First-principles data

wolframite-type MoNiO4 [P2/c], +2.4% uniaxial strain along [100], other dimensions held | PET-OMat-S (machine-learned potential) (remark: not the ground state) | E(ε) − E(0): 4.042 meV per atom | uniaxial tensile stress (negative in compression): 4.838 GPa
TiNbPd4 [Cmmm] | r2SCAN | ρ: 10.06 g/cm^3 | ⟨dNN⟩: 2.713 Å | mean Nb–neighbor distance (10 nearest neighbors): 2.747 Å | mean Ti–neighbor distance (10 nearest neighbors): 2.747 Å
TaSi2C3 [P3m1], +1% uniaxial strain along [0001] | r2SCAN | calculated bandgap energy: 0.00 eV
Ba3Lu2O6 [I4/mmm] | PBEsol | c13: 61.53 GPa | c33: 147.4 GPa | c44: 38.56 GPa | Voigt-Reuss-Hill Poisson ratio ν_VRH: 0.314 | longitudinal sound speed in the polycrystalline material: 4.538 km/s | vt (polycrystal): 2.362 km/s
F2O6P2Ti [P-3] | SevenNet-l3i5+D3(BJ) (machine-learned potential) | lowest zone-centre optic mode frequency (negative when imaginary): 72.12 cm-1
ScLiSe2 [P-3m1] | MACE-MPA-0+D3(BJ) (machine-learned potential) (remark: without LO-TO splitting) | highest-frequency Γ mode without LO–TO splitting: 361 cm-1
Ag5CuHf6 [Cmm2] | PBEsol | mean atomic volume: 18.4 Å3/atom
GaAl3N4 [C2/m] | WC | calculated minimum direct band gap: 3.453 eV [lab value: GaAl3N4 (alloy, P63mc): band gap 5.2 eV (film, doped, 295 K, photoluminescence)]
MnMoTi [Imma] | r2SCAN (remark: doubtful) | ρ: 7.224 g/cm^3 | ⟨dNN⟩: 2.659 Å | unit cell dimension a: 5.003 Å | length of lattice vector b: 5.128 Å | lattice parameter c: 7.123 Å | Mn-site bond length averaged over the 6 nearest neighbours: 2.538 Å
C3GeMoTi [P3m1] | PBEsol | lowest zone-centre optic mode frequency (negative when imaginary): 60.69 cm-1
BaCu2O4 [I4_1/a] | PBEsol | lowest zone-centre optic mode frequency (negative when imaginary): 107.0 cm-1
AsNa3 [P6_3/mmc] | PBEsol | G_Hill: 14.95 GPa | E_VRH: 37.26 GPa | c11: 49.95 GPa | c12: 19.13 GPa | c13: 6.28 GPa | c33: 57.35 GPa
Be2Se3Zn [Cc], +2.4% biaxial strain in the (001) plane | PBEsol | mean atomic volume: 19.2 Å3/atom
TaFeCoSi [F-43m] | PBEsol | mean atomic volume: 12.2 Å3/atom
Au2BrI [P-421m], -0.5% uniaxial strain along [110] | r2SCAN | calculated minimum direct band gap: 1.871 eV
LaNi2OP [Cmcm] | HSE06 | density of states within about 0.2 eV of the Fermi energy: 0.292 states/eV per atom
HfCu2Zn [Fm-3m] | WC | density of states within about 0.2 eV of the Fermi energy: 0.318 states/eV per atom | average vF: 6.165 10⁵ m/s | c11: 194.0 GPa | c12: 132.4 GPa
Co3CuN [Pm-3m] | PBEsol | incompressibility: 233 GPa
ScPtCuIn [F-43m] | WC | density of states within about 0.2 eV of the Fermi energy: 0.520 states/eV per atom | average vF: 5.639 10⁵ m/s
AsAtS [P2_1/m] | LDA | G_Hill: 7.60 GPa | E_VRH: 20.49 GPa | Voigt-Reuss-Hill Poisson ratio ν_VRH: 0.348 | longitudinal sound speed in the polycrystalline material: 2.320 km/s | vt (polycrystal): 1.119 km/s
In6GaAlSb8 [R3m] | r2SCAN | formation enthalpy: -0.23 eV per atom
B7P2As3Sb2 [R3m] | PBEsol | calculated minimum direct band gap: 1.299 eV
O9Pb3SrTa2 [P6_3/m] | PBEsol | mh* (harmonic average over directions): 0.957 m_e | G_Hill: 20.63 GPa | E_VRH: 57.52 GPa | c11: 149.7 GPa | c12: 101.7 GPa | c13: 60.85 GPa
Al2Ga2NSb3 [Cm] | LDA | mean atomic volume: 22.6 Å3/atom